DFT results

| Compound | Space group | Case | Method | Remark | Result | observed |
|---|---|---|---|---|---|---|
| ordered Ge0.625Si0.375 | R3m, no. 160 | - | DFT-PBE | - | hole eff. mass (directional harmonic avg.) 0.115 m_e | - |
| PbSi2N4 | Cc, no. 9 | - | GLLB-SC | doubtful | hole eff. mass (directional harmonic avg.) 1.352 m_e | - |
| Co2TiWO8 | Amm2, no. 38 | - | DFT-PBEsol | not the ground state; doubtful: it includes the strain energy of another functional's geometry | ΔHf -1.7 eV atom⁻¹ | - |
| Bi4Sb2S9 | - | free-standing 2D crystal | DFT-PBE | - | valence band maximum below the vacuum level 6.3 eV | - |
| La3Ti2N3O4 | I-4m2, no. 119 | under uniaxial strain of +2% in the [110] direction | LAK | - | conduction-band effective mass 0.55 m_e | - |
| ordered Na0.25Rb0.75H | C2, no. 5 | - | PET-MAD-S 1.6 (machine-learned potential) | - | arithmetic mean of the Voigt and Reuss shear moduli 9.75 GPa; Hill Young's modulus EH 23.59 GPa; frequency of the highest optical mode at Γ in the computed cell 798.9 cm^-1; ΔE vs. Pmmm order -9.674 meV per atom; Poisson's ratio (Voigt–Reuss–Hill average) 0.210; longitudinal wave velocity of the polycrystalline aggregate 3.245 km/s | - |
| Co4NiSi10 | Immm, no. 71 | +1.6% biaxial strain parallel to (001) | GFN1-xTB (tight binding) | - | strain energy per atom 4.127 meV per atom; mean in-plane normal stress in the tension-positive convention 2.632 GPa | - |
| PbSrTi2O6 | Fm-3m, no. 225 | - | DFT-PBEsol | - | V/N 12 Å³/atom | - |
| corundum-type Ga2O3 | - | under uniaxial strain of +2.4% in the [0001] direction | DFT-PBE | - | a 5.040 Å; c lattice constant 13.97 Å; mass per unit volume 6.077 g/cm3; average nearest-neighbor distance ⟨dNN⟩ 1.960 Å; d_min(Ga–first shell) 1.960 Å; d_max from Ga to its first coordination shell 2.118 Å | unstrained Ga2O3 (R-3c): a = 4.982, c = 13.433 Å (powder); unstrained Ga2O3 (α, R-3c): density 6.48 g/cm³ (293 K) |
| AlB5N6 | Amm2, no. 38 | at 4 gigapascals | rev-vdW-DF2 | - | d_max from Al to its first coordination shell 1.718 Å; volumetric change -8.489 % | - |
| Ga3AsP2 | P3m1, no. 156 | - | r2SCAN+D3(BJ) | doubtful: it includes the strain energy of another functional's geometry | ΔHf -0.5 eV atom⁻¹ | - |
| Pb3SeTe2 | C2/m, no. 12 | - | DFT (r2SCAN) | - | mass per unit volume 8.013 g/cm3; average nearest-neighbor distance ⟨dNN⟩ 3.154 Å; a 7.858 Å; cell parameter along the b axis 13.62 Å; c lattice constant 7.857 Å; lattice parameter β (conventional cell) 109.5 ° | - |
| PbGe2Se3 | Immm | - | DFT (r2SCAN) | - | theoretical bandgap energy 0.0 eV | - |
| CuBr-IV | - | +2.25% biaxial strain parallel to (001) | PBE+D4 | doubtful: the cell may not be fully relaxed | mean high-frequency relative permittivity 5.542; directionally averaged long-wavelength refractive index 2.354 | unstrained CuBr (F-43m): electronic permittivity 4.4 (optical dielectric constant); unstrained CuBr (cubic, F-43m): refractive index 2.12 |
| InI | Cmcm | +0.8% uniaxial strain along [010] | DFT (r2SCAN) | - | hole eff. mass (directional harmonic avg.) 0.277 m_e; strain energy per atom 0.159 meV per atom; uniaxial normal stress (compression negative) 0.189 GPa | - |
| ordered ScSe0.75S0.25 | Pm-3m, no. 221 | - | DFT (r2SCAN) | without LO-TO splitting | maximum zone-center phonon frequency (no LO-TO splitting) 257 cm^-1 | - |
| HfZrGe2O8 | I-4 | +1% uniaxial strain along [110], other dimensions held | PET-MAD-S 1.6 (machine-learned potential) | - | strain energy per atom 1.354 meV per atom; uniaxial normal stress (compression negative) 4.063 GPa | - |
| VSnTe4 | P3m1, no. 156 | spin-polarized, FM | LDA (VWN) | - | total magnetic moment per atom 0.2 μ_B/atom | - |
| MoIrSiGe | Pmm2, no. 25 | at 9 gigapascals | DFT-PBE | - | V/N 14 Å³/atom | - |
| ordered Sn0.25Si0.75C | P-43m, no. 215 | uniaxially strained by +1% along [111], zero transverse strain | DFT-PBE | - | theoretical bandgap energy 1.7 eV | - |
| NiWO4 | Cmmm, no. 65 | spin-polarized, FM | optB88-vdW | - | V/N 11 Å³/atom | NiWO4 (P2/c): volume 10.65 Å³/atom (diffraction) |
| LuLaSn6 | P4/mmm, no. 123 | - | PBE+D3 | - | ΔHf -0.4 eV atom⁻¹ | - |
| Cr2VAs2I2 | C2/m, no. 12 | +2% biaxial strain parallel to (001) | DFT-PBEsol | - | V/N 23 Å³/atom | - |
| Hf4SeS3Te4 | - | sheet, -2% biaxial strain in its plane | DFT-PBEsol | - | average nearest-neighbor distance ⟨dNN⟩ 2.634 Å; thickness between the outermost atoms 3.480 Å; d_min(Hf–first shell) 2.499 Å; d_max from Hf to its first coordination shell 2.872 Å | - |
| ordered W0.5Mo0.5O3 | P4/n, no. 85 | +1.2% biaxial strain parallel to (001) | RPBE | - | theoretical smallest direct gap 0.458 eV | - |
| AgI | F-43m, no. 216 | - | DFT-PBE | - | a 6.624 Å; mass per unit volume 5.365 g/cm3; average nearest-neighbor distance ⟨dNN⟩ 2.868 Å | a = 6.502 Å (sphalerite), density 5.67 g/cm³ (miersite, calculated from X-ray cell) |
| ordered HgS0.5Se0.5 | P3m1, no. 156 | uniaxially strained by +2% along [0001], zero transverse strain | DFT (r2SCAN) | without LO-TO splitting | maximum zone-center phonon frequency (no LO-TO splitting) 231 cm^-1 | - |
| ordered Ge0.875Si0.125 | P3m1, no. 156 | +1% biaxial strain parallel to (0001) | GFN1-xTB (tight binding) | - | V/N 24 Å³/atom | - |
| Co4B3 | C2/c, no. 15 | - | SevenNet-0 (machine-learned potential) | without LO-TO splitting | maximum zone-center phonon frequency (no LO-TO splitting) 712 cm^-1 | - |
| CaHBr | P4/nmm, no. 129 | (001) plane strained biaxially by +2%, remaining dimensions unchanged | DFT-PBEsol | - | theoretical bandgap energy 3.7 eV | - |
| ScAlO3 | R-3 | - | DFT (r2SCAN) | - | arithmetic mean of the Voigt and Reuss shear moduli 106.5 GPa; Hill Young's modulus EH 274.6 GPa; C11 384.7 GPa; C12 174.0 GPa; C13 123.7 GPa | ScAlO3 (perovskite, Pnma): shear modulus 140 GPa (isotropic aggregate) |
| Zr2TiSiO8 | Cmmm | -2% uniaxial strain along [100] | DFT-PBE | doubtful | hole eff. mass (directional harmonic avg.) 1.996 m_e | - |